Simulation summary

With PBEsol, we obtain for a sheet of CrBr3 (+0.5% biaxial strain in its plane) a max. atomic spin moment m_s of 2.853 μ_B.
With PBEsol, we obtain for rutile NiF2 (P42/mnm) a max. atomic spin moment m_s of 1.614 μ_B. As measured, it has an ordered moment of 2 μB (rutile, for Ni).
With HSE06, we obtain for YGdO3 (P3m1) a max. atomic spin moment m_s of 6.842 μ_B.
With r2SCAN, we obtain for Co2NiP2O8 (P2_1/c) a max. atomic spin moment m_s of 2.710 μ_B.
With PBE+D3(BJ), we obtain for MoVS2Se2 (P3m1) (+2.4% biaxial strain in the (0001) plane, other dimensions held) a max. atomic spin moment m_s of 0.764 μ_B, a strain energy of 14.29 meV atom⁻¹ and an avg. in-plane stress (+ = tension) of 5.100 GPa.
Calculations on corundum V2O3 (R-3c) with RPBE yield a max. atomic spin moment m_s of 1.026 μ_B. In the lab, V2O3 (R-3c) shows an ordered moment of 1.2 μB (for V).
Calculations on LiMnAsO4 (I-4) with PBEsol yield a max. atomic spin moment m_s of 4.312 μ_B.
With HSE06, we obtain for FeVO3 (R3c) a max. atomic spin moment m_s of 3.910 μ_B.
Calculations on Zn2CrAs2O9 (P1) with PBE+U yield a max. atomic spin moment m_s of 2.200 μ_B.
With r2SCAN, we obtain for Li2NiF4 (Imma) a max. atomic spin moment m_s of 1.750 μ_B.
Calculations on ordered Ba0.5Sr0.5MnO3 (P-6m2) (spins ferromagnetic) with PBE yield a max. atomic spin moment m_s of 2.445 μ_B.
Calculations on Ni6OF11 (Amm2) with PBE+U yield a max. atomic spin moment m_s of 1.860 μ_B.
With r2SCAN, we obtain for MnCr2S4 (C2/m) a max. atomic spin moment m_s of 4.116 μ_B. Experiment gives MnCr2S4 (Fd-3m) an ordered moment of 4.7 μB (for Mn, at 4.2 K, by neutron diffraction).
With PBE+U, we obtain for V2In3MnO9 (Ama2) a max. atomic spin moment m_s of 4.540 μ_B.
Calculations on CaMn2As2O8 (R-3) with PBE+U yield a max. atomic spin moment m_s of 4.650 μ_B.
With HSE06, we obtain for GaFe3O6 (R3) (on the lattice of InFe3O6) a max. atomic spin moment m_s of 4.181 μ_B.
Calculations on MnVO3 (R-3) (at 1.5 GPa) with PBEsol yield a max. atomic spin moment m_s of 3.916 μ_B.
Calculations on Y4Co3Ga16 (P4/mmm) with PBE yield a max. atomic spin moment m_s of 0.000 μ_B.
Calculations on Mn3FeP4O16 (Pm) with PBE+U yield a max. atomic spin moment m_s of 4.340 μ_B.
Calculations on a sheet of CrSBr (+2.4% uniaxial strain in its plane, at right angles to a shortest lattice vector) with PBE yield a max. atomic spin moment m_s of 2.933 μ_B, a strain energy of 4.599 meV atom⁻¹ and a uniaxial stress (tension positive) of 2.195 N/m.
With PBE, we obtain for CrFeO3 (R-3) (+1.2% uniaxial strain along [0001]) a max. atomic spin moment m_s of 3.761 μ_B, a strain energy of 0.745 meV atom⁻¹ and a uniaxial stress (tension positive) of 2.186 GPa.
Calculations on AgNiSnO4 (Imma) with r2SCAN yield a max. atomic spin moment m_s of 1.340 μ_B.
Calculations on Na4CuPdF8 (P-1) (+1.6% biaxial strain in the (100) plane, other dimensions held) with PBEsol yield a max. atomic spin moment m_s of 0.695 μ_B, a strain energy of 1.982 meV atom⁻¹ and an avg. in-plane stress (+ = tension) of 1.501 GPa.
Calculations on YCoP (P6_3/mmc) with PBE yield a max. atomic spin moment m_s of 0.210 μ_B.